Simulation summary

| Compound | Space group | System | expt. | Method | Remark | Result |
|---|---|---|---|---|---|---|
| hexagonal Y3CdAlS7 (yttrium cadmium aluminum sulfide) | P6_3, no. 173 | biaxially strained by +1.5% in the (0001) plane | - | DFT (PBEsol) | - | strain energy 2.435 meV/atom; mean in-plane stress σ∥ (positive = tensile) 1.334 GPa |
| CdCl2-type CdBr2 | - | - | band gap = 4.5 eV | DFT (PBEsol) | - | computed lowest direct bandgap 2.794 eV |
| orthorhombic GaAlNBi | Pmm2, no. 25 | - | - | revTPSS | - | DOS within ~0.2 eV of EF 0.339 states/eV per atom; mean carrier speed at the Fermi energy 7.459 10⁵ m/s |
| orthorhombic Mn-Fe-Pt-Pd compound MnFePtPd5 | Pmmm, no. 47 | in the MnFePtNi5 lattice | - | DFT (PBE) | - | spin polarization around the Fermi energy 3.68 %; largest atomic spin magnetic moment 3.316 μB |
| MoTe2 | - | sheet, +1.6% uniaxial strain in its plane, at right angles to a shortest lattice vector, other dimensions held | - | HSE06@PBE | - | computed band gap Eg 1.67 eV |
| monoclinic AgGaTeSe | Pm, no. 6 | - | - | PBEsol+D3 | - | DOS within ~0.2 eV of EF 0.382 states/eV per atom |
| trigonal Ca2BrI3 | P3m1, no. 156 | in the Pb2BrI3 lattice | - | BLYP+D3 | - | computed lowest direct bandgap 4.069 eV |
| monoclinic Sn3GeSe8 | P2/m, no. 10 | - | - | DFT-LDA | - | ΔEf -0.26 eV atom⁻¹ |
| triclinic Er-Sm-Fe-In compound Er2SmFe2In4 | P-1, no. 2 | - | - | DFT (PBE) | - | a-axis lattice constant 5.617 Å; unit cell dimension b 5.620 Å; lattice parameter c 14.41 Å |
| tetragonal NaNbO3 | P4/mbm, no. 127 | - | NaNbO3 (Pbcm): volume = 11.89 Å³/atom (diffraction) | DFT (PBE) | - | mean atomic volume 12.2 Å^3/atom |
| tetragonal Ca-Hf-Ag-Sn compound CaHfAg2Sn4 | P4/mmm, no. 123 | - | - | PET-OMat-S (machine-learned potential) | without LO-TO splitting | ω_max(Γ) 193 cm⁻¹ |
| zinc blende GaAs | F-43m, no. 216 | under uniaxial strain of +3% in the [110] direction | unstrained GaAs (cubic, F-43m): density = 5.32 g/cm³ (298 K) | DFT (PBE) | - | crystallographic density Dx 4.926 g cm⁻³; average nearest-neighbour interatomic distance 2.499 Å; shortest center-to-vertex distance in the As coordination polyhedron 2.499 Å; distance from arsenic to the furthest atom in its first coordination sphere 2.525 Å; mean transverse strain ε_trans -0.656 % |
| cubic YSn3 | - | in the YIn3 lattice | - | DFT (PBE) | - | average nearest-neighbour interatomic distance 3.289 Å; ⟨dNN⟩ (Sn site, 12-fold coordination) 3.289 Å |
| ScAl5N6 | R3 | +3% biaxial strain in the (11-20) plane | - | DFT (PBE) | - | computed band gap Eg 3.80 eV |
| trigonal Ga2AlPAs2 | P3m1, no. 156 | under uniaxial strain of -1.2% in the [0001] direction | - | DFT (PBE) | doubtful | orientationally averaged electronic relative permittivity εr,∞ 11.45 |
| chalcopyrite CuGaSe2 | I-42d, no. 122 | at 1 gigapascals | CuGaSe2 (I-42d) at ambient pressure: volume = 21.76 Å³/atom (293 K, diffraction) | DFT (PBE) | - | mean atomic volume 22.3 Å^3/atom |
| matlockite-type SrFBr | P4/nmm, no. 129 | under uniaxial strain of -2% in the [110] direction | - | DFT (PBE) | without LO-TO splitting | ω_max(Γ) 283 cm⁻¹ |
| V2MoO8 (vanadium molybdenum oxide) | - | two-dimensional structure | - | HSE06 hybrid DFT | - | computed lowest direct bandgap 3.080 eV |
| CSi7 | P3m1 | - | - | r2SCAN meta-GGA | - | mean atomic volume 17.6 Å^3/atom |
| Ga8P7As | F-43m | +2.25% biaxial strain in the (111) plane | - | DFT (PBE) | - | strain energy 10.38 meV/atom |
| rhombohedral Ta3Sb2 (tantalum antimonide) | R-3m, no. 166 | in the V3Sb2 lattice | - | r2SCAN meta-GGA | - | computed band gap Eg 0.00 eV |
| tetragonal Co2PtPd2Si5 (cobalt platinum palladium silicide) | P4mm, no. 99 | - | - | PET-OMat-S (machine-learned potential) | without LO-TO splitting | ω_max(Γ) 374 cm⁻¹ |
| wurtzite MgO | P63mc | - | - | DFT-LDA | - | E − E_rocksalt 138.8 meV/atom |
| rhombohedral LiCu3O2 (lithium copper oxide) | R-3m, no. 166 | - | - | DFT (PBEsol) | - | elastic Debye temperature θD 190.4 K |
| rutile-type SiO2 | - | - | optical gap = 8.75 eV (single crystal, 290 K, optical absorption threshold) | DFT (PBEsol) | - | computed band gap Eg 5.35 eV |
| orthorhombic SnPbSTe | Pmn2_1, no. 31 | biaxially strained by -2% in the (010) plane | - | rev-vdW-DF2 | - | distance from lead to the furthest atom in its first coordination sphere 2.896 Å; strain perpendicular to the (010) plane 0.474 % |
| TiSeTe | - | sheet | - | DFT-LDA | - | DOS within ~0.2 eV of EF 0.521 states/eV per atom |
| TaNbMo2Ni12 | Pmm2 | - | - | DFT-LDA | - | ΔEf -0.27 eV atom⁻¹ |
| tetragonal SnSiGe2 | P-4m2, no. 115 | - | - | PBE+D3(BJ) | - | computed band gap Eg 0.00 eV |
| monoclinic GeCSi2O8 | C2, no. 5 | - | - | r2SCAN meta-GGA | - | ⟨dNN⟩ (C site, 4-fold coordination) 1.389 Å |
| zircon-type ScPO4 | - | biaxially strained by -1% in the (001) plane | - | DFT (PBE) | - | strain perpendicular to the (001) plane 0.619 % |
| cubic Sr2HfGeO6 | Fm-3m, no. 225 | - | - | r2SCAN meta-GGA | - | bulk modulus B0 188 GPa |